DFT results

- ScRhB (P2/m): DFT (r2SCAN) B$_{0}$ 182 GPa
- HfVO$_{3}$ (P6$_{3}$/mmc): r²SCAN+U B$_{0}$ 161 GPa
- ScBi (P6$_{3}$/mmc): r²SCAN+rVV10 B$_{0}$ 65 GPa
- TiNbFe2Ru2Sn2 (P-4m2): DFT (r2SCAN) B$_{0}$ 174 GPa
- LiGe (R$\bar{3}$m): DFT (r2SCAN) B$_{0}$ 42 GPa
- Cr$_{3}$BC (Cmcm): DFT (r2SCAN) B$_{0}$ 212 GPa
- CuRh$_{2}$O$_{6}$ (Pnnm): r²SCAN+U+rVV10 B$_{0}$ 194 GPa
- CaSmNiFeO6 (P21): r²SCAN+U B$_{0}$ 168 GPa
- LuFe$_{2}$CrO$_{6}$ (R3): r²SCAN+U B$_{0}$ 194 GPa
- CaPdSn (Pnma): DFT (r2SCAN) B$_{0}$ 73 GPa
- NiIr$_{3}$Sb$_{12}$ (R$\bar{3}$): DFT (r2SCAN) B$_{0}$ 99 GPa
- CuCd$_{3}$Os$_{4}$O$_{14}$ (C2): r²SCAN+U B$_{0}$ 187 GPa
- Ti$_{3}$BO (Pnma): DFT (PBEsol) B$_{0}$ 210 GPa
- Ra2Ba4Au3Sb3 (P-3m1): r²SCAN+rVV10 B$_{0}$ 36 GPa
- HfTaN$_{3}$ (Pnma): DFT (r2SCAN) B$_{0}$ 282 GPa
- Mn3IrCu8Te2 (R-3m): DFT (r2SCAN) B$_{0}$ 30 GPa
- rocksalt MoC: DFT (r2SCAN) B$_{0}$ 349 GPa
- Sr$_{2}$RuO$_{5}$ (Pnma): DFT (r2SCAN) B$_{0}$ 100 GPa
- NaNbF$_{6}$ (Fm$\bar{3}$m): DFT (r2SCAN) B$_{0}$ 26 GPa; vs expt.: bulk modulus 14.6 GPa (high-pressure powder diffraction)
- SrTi$_{4}$V$_{3}$O$_{12}$ (C2/m): r²SCAN+U B$_{0}$ 128 GPa
- Fe$_{12}$BP$_{5}$ (P$\bar{6}$2m): DFT (r2SCAN) B$_{0}$ 216 GPa
- Th$_{5}$CdAs$_{2}$Se$_{2}$ (R$\bar{3}$m): r²SCAN+rVV10 B$_{0}$ 96 GPa
- Li$_{4}$RhBeH$_{4}$ (P4mm): DFT (r2SCAN) B$_{0}$ 61 GPa
- Mg$_{2}$Hf$_{2}$VN$_{5}$ (C2/m): DFT (r2SCAN) B$_{0}$ 210 GPa